Computed values

[PBE+U] Eu2Co3Ge5 (Ibam, no. 72): formation enthalpy = -0.40 eV atom⁻¹
[HISS] silicon diselenide (C2221, no. 20): effective mass of electrons = 0.92 m_0
[optB88-vdW] SrAg2Si2 (I4/mmm, no. 139): atomic volume = 20.8 Å³/atom [observed: volume 20.11 Å³/atom (diffraction)]
[hybrid DFT (HSE06)] SrBiSbB2O7 (R3, no. 146): mass density = 5.713 g/cm^3, ⟨dNN⟩ = 1.655 angstrom, lattice constant a = 5.027 angstrom, unit-cell edge length c = 21.99 angstrom, avg. NN distance at the Sr site (6 neighbors) = 2.592 angstrom
[hybrid DFT (HSE06)] CuGa3As2Se2 (P-4m2): calculated band gap = 0.94 eV
[HSE06+D3(BJ)] TaSn2S6 (R-3), on the lattice of VSn2S6: density of states N(E) averaged over approximately EF ± 0.2 eV = 0.164 states/eV per atom
[MACE-MPA-0 (machine-learned potential)] Gd6UO12 (R-3): c44 = 54.73 GPa, polycrystalline Poisson's ratio ν (Hill average) = 0.324, longitudinal sound velocity vl (polycrystalline) = 5.047 km s⁻¹, polycrystalline transverse sound velocity = 2.577 km s⁻¹, elastic Debye temperature θD = 348.9 K
[MACE-MPA-0 (machine-learned potential)] MnNi2Al3 (P4/mmm, no. 123): Hill shear modulus = 60.11 GPa, aggregate Young's modulus Y (VRH) = 156.3 GPa, c11 = 214.1 GPa, c12 = 101.0 GPa, c13 = 120.6 GPa, c33 = 123.3 GPa
[DFT (r2SCAN)] Cu2HgSnS2Te2 (C2, no. 5): lattice constant a = 12.99 angstrom, unit-cell edge length b = 5.907 angstrom, unit-cell edge length c = 5.924 angstrom, mass density = 6.227 g/cm^3, ⟨dNN⟩ = 2.436 angstrom, lattice angle β of the conventional cell = 116.0 deg
[r²SCAN+D3(BJ)] C16H16N2O4 (P-1, no. 2) (remark: doubtful): effective mass of electrons = 4.22 m_0
[DFT (PBEsol)] shandite-type Co3Sn2S2, (10-10) in-plane biaxial strain of -1.5%, no out-of-plane cell relaxation: ⟨dNN⟩ = 2.264 angstrom, shortest Sn–neighbor distance in the first coordination shell = 2.605 angstrom, maximum distance from Sn to its first-shell neighbors = 2.770 angstrom
[hybrid DFT (HSE06)] Li3AuZn (C2/c, no. 15), at the lattice parameters of Pd3AuZn: calculated band gap = 0.00 eV